dihafnium silicide [#140], neutral H interstitial, 24 atoms/cell by DFT (PBE) → density of states within about 0.4 eV of the Fermi level 0.391 states/eV per atom
KLaTi2O6 [#38], neutral K-site vacancy, 40-atom host supercell, chemical potentials taken from the elemental phases by DFT (PBEsol) → defect formation energy 4.19 eV
CaMg2Bi2 [P-3m1], (0001) surface, 7.6 Å film by HSE06@PBE → electron affinity 2.86 eV
InAlO3 [#12] by DFT (PBEsol) → mean distance from In to its 4 nearest neighbours 2.101 Å
WMoB4 [#187], vanadium dopant on a W site, dopant: V, 16.7% by DFT (PBE) → lattice constant a 3.010 Å, lattice constant c 13.96 Å, mean distance from the doped site to its 10 nearest neighbours 2.310 Å, change in volume per atom -0.809 %
η-TiNi3 [#194] by DFT (PBE) → density of states within about 0.4 eV of the Fermi level 0.330 states/eV per atom
molybdenum [#229], (1 1 0) facet, d_slab = 8.9 Å by MACE-MPA-0 (machine-learned potential) → surface energy 2.75 J/m2; vs observed: Mo (Im-3m): mean surface energy 1.96 J/m² (solid at melting point)
Cu3TaSe3S [#160] by DFT (r2SCAN) → hole mass (harmonic mean over directions) 0.653 m_e, energy of mixing from Cu3TaS4 and Cu3TaSe4 in the P-43m structure -2.164 meV/atom
Pd3PtGe4 [#6] by DFT (PBEsol) → energy of formation -0.52 eV/atom
Pb4S3Se [R-3m], (10-10) surface, 6.2 Å film by PW91 → electron affinity 4.35 eV
SnGeSi10 [#6] by DFT (PBEsol) → volume 21.3 Å³/atom
PbSi7 [#160] by DFT (PBEsol) → lattice constant a 3.944 Å, lattice constant c 39.13 Å, density 3.817 g/cm³, mean distance to the nearest neighbour 2.380 Å, shortest distance between two atoms 2.331 Å
chalcopyrite AgInSe2 [I-42d], (110) surface, 6.4 Å film by DFT (PBEsol) → ionization energy 5.63 eV
InGa3AlP5 [#160], neutral antisite In on the P sublattice (site 3 of 5), 40 atoms/cell by HSE03 → calculated gap between filled and empty levels 0.000 eV
beta-yttrium disilicate, (1 1 0) facet, d_slab = 16.3 Å by DFT (PBEsol) → ionization energy 6.31 eV
wurtzite gallium nitride, P dopant on a N site, 1 in every 18 substituted by HSE06@PBE → calculated widest gap near the Fermi level 2.425 eV, calculated gap between filled and empty levels 2.425 eV; vs observed: undoped GaN (P63mc): band gap 3.5 eV (bulk)
Zr3TiO8 [I-42m] by DFT (PBE) → energy of formation -3.32 eV/atom
WMoSe4 [#12] by PET-OMat-S+D3(BJ) (machine-learned potential) → volume 19.9 Å³/atom
MnPdTe2 [#164], (10-10) facet, d_slab = 14.3 Å by DFT-LDA → work function 4.99 eV
PbCdSeTe [#160], (11-20) facet, d_slab = 6.4 Å by PET-MAD-S 1.6 (machine-learned potential) → surface energy 0.25 J/m2
hafnon (hafnium silicate), (1 1 0) facet, d_slab = 4.7 Å by HSE06@PBE → electron affinity 3.42 eV
Fe2CoPt [#71], (0 1 0) facet, d_slab = 8.5 Å by DFT (PBE) → surface energy 1.92 J/m2
rhodium dioxide [#136] by DFT (r2SCAN) (remark: doubtful: it includes the strain energy of another functional's geometry) → energy of formation -0.87 eV/atom; vs observed: formation enthalpy -0.8462 eV/atom (powder, 298.15 K, solid-state EMF cell)
Sr2ZrTiO6 [Fm-3m] by DFT (PBE) (remark: doubtful: the cell and its end members may not have kept one structure) → energy of mixing from SrTiO3 and SrZrO3 in the Pm-3m structure 1.437 meV/atom